DFT results

Q: What does HSE12s give for Pb3MoO6 (C2/m) (-3% biaxial strain in the (001) plane)?
A: The onset energy of strong light absorption (abs. coeff. 10/μm) is 3.173 eV, the R(589 nm) is 22.68 %, the index of refraction at 589 nm is 2.818, the optical constant k at λ = 589 nm is 0.000, the index of refraction at 193 nm is 2.109 and the optical constant k at λ = 193 nm is 1.486.

Task: estimate the PBEsol result for rhodochrosite (CMnO₃) (#167) (uniaxially strained by -1% along [0001]).
Answer: V/N 10.0 A^3/atom
Experiment gives unstrained CMnO3 (R-3c) a volume of 10.32 Å³/atom (diffraction).

Task: estimate the OFR2 result for Al3BP3Sb (Amm2).
Answer: effective mass of electrons 0.37 mₑ

Q: What does HSE06 give for As₂HfTi₂Zr (#65)?
A: The theoretical bandgap energy is 0.00 eV.

Q: What does LDA give for C₂Ge₅Si₄Sn₃ (#160)?
A: The DOS near EF (about ±0.4 eV) is 0.169 states/eV per atom.

Task: estimate the HSE06 result for Ba₂BiInO₆ (#123) (ordered P4/mmm structure with 67% unlike-atom pairs) (remark: doubtful: it includes the strain energy of another functional's geometry).
Answer: E − E(Fm3̄m ordering) 16.18 meV/atom

Q: What does HSE06 give for Ti5Nb4Ir (P4/mmm) (remark: doubtful: it relaxed to a cell whose proportions differ from the given one's by over 8%)?
A: The V/N is 16.9 A^3/atom.

Task: estimate the r2SCAN+D3(BJ) result for Bi₂CsMg₄Sb (#123) (remark: doubtful: it includes the strain energy of another functional's geometry).
Answer: enthalpy of formation -0.55 eV/atom

Q: What does LDA give for Cd₅PbSe₄Te₂ (#156) (remark: doubtful: the gap is so narrow that the bands may be inverted)?
A: The mh* (harmonic average over directions) is 0.265 mₑ.

Q: What does MACE-MPA-0 (machine-learned potential) give for Gd2NiZn3 (Pmm2) (remark: without LO-TO splitting)?
A: The highest optical phonon frequency at Γ is 177 cm-1.

Task: estimate the rigid-ion Morse (force field) result for ordered Mg₀.₂Zn₀.₈O (#71) (remark: without LO-TO splitting).
Answer: highest optical phonon frequency at Γ 670 cm-1

Q: What does PBEsol give for In₃Pd₂ (#164) ((101̄0) plane strained biaxially by -3%) (remark: doubtful)?
A: The ΔE vs. the undeformed cell is 21.48 meV/atom.

Task: estimate the PBEsol result for MgCo2O3 (Cmmm) (remark: without LO-TO splitting).
Answer: highest optical phonon frequency at Γ 683 cm-1

Q: What does PBEsol give for ordered AlSe₀.₅S₀.₅ (#10)?
A: The enthalpy of formation is -0.69 eV/atom.

Q: What does PET-OMAD-S (machine-learned potential) give for Hg₆MgTe₇ (#160) (remark: without LO-TO splitting)?
A: The highest optical phonon frequency at Γ is 247 cm-1.

Q: What does MVS give for ClEuH (#129) (uniaxially strained by -1% along [110])?
A: The maximum local spin moment is 6.624 μ_B.

Task: estimate the HSE12s result for FeGaIrPt (#216) (at the lattice parameters of FeIrNiGa).
Answer: theoretical bandgap energy 0.00 eV

Q: What does r2SCAN+rVV10 give for Bi₄S₇Sn (#164) (remark: doubtful)?
A: The mh* (harmonic average over directions) is 0.675 mₑ.

Task: estimate the SevenNet-0 (machine-learned potential) result for Pt₁₄TiV (#44).
Answer: GH 44.53 GPa, E_Hill 126.0 GPa, Poisson's ratio (Voigt–Reuss–Hill average) 0.415, longitudinal sound velocity vl (polycrystalline) 4.029 km s⁻¹, polycrystalline shear wave velocity 1.533 km s⁻¹ and θD from elastic constants 207.7 K

Task: estimate the HSE06 result for As₂TaW (#44).
Answer: enthalpy of formation -0.32 eV/atom

Task: estimate the PET-OMat-S (machine-learned potential) result for InMnZr₂ (#123).
Answer: lowest optical-branch frequency at the BZ center (negative for an imaginary mode) 90.36 cm-1

Task: estimate the revTPSS result for In₄La₃Y (#123) (uniaxially strained by +4.5% along [100]).
Answer: DOS near EF (about ±0.2 eV) 0.588 states/eV per atom

Q: What does HSE06 give for LiRhSe₂ (#164) (at p = 4 GPa)?
A: The V/N is 16.8 A^3/atom.

Task: estimate the evGW0@PBEsol result for AsPbRb (#186).
Answer: theoretical bandgap energy 0.54 eV

Task: estimate the r2SCAN result for Zr3Pd3Al2Ga (Amm2) (Amm2 order with 50% unlike pairs).
Answer: R(589 nm) 57.27 %, index of refraction at 589 nm 3.720, optical constant k at λ = 589 nm 3.542, index of refraction at 193 nm 1.416 and optical constant k at λ = 193 nm 2.011

Task: estimate the SOGGA11 result for CoPt₂W (#139) (NSP calculation) (remark: doubtful: it includes the strain energy of another functional's geometry).
Answer: E − E(FM start) 6.83 meV per Co atom

Task: estimate the PBEsol result for C₃H₉Br₂ITe (#15).
Answer: average distance from the Te site to its 3 nearest neighbors 2.123 Å

Q: What does PBEsol give for Pt2Ni3Al5 (C2/m)?
A: The DOS near EF (about ±0.2 eV) is 0.388 states/eV per atom.

Q: What does HSE06 give for AlV₃ (#63)?
A: The DOS near EF (about ±0.2 eV) is 0.262 states/eV per atom and the energy relative to the P63/mmc phase is -105.1 meV/atom.

Task: estimate the B3LYP result for GaScO3 (R3m).
Answer: theoretical Eg (direct) 3.982 eV

Q: What does PBEsol give for CoGe (#216)?
A: The V/N is 17.5 A^3/atom.

Task: estimate the r2SCAN result for Al₆CuIr (#187).
Answer: DOS near EF (about ±0.2 eV) 0.301 states/eV per atom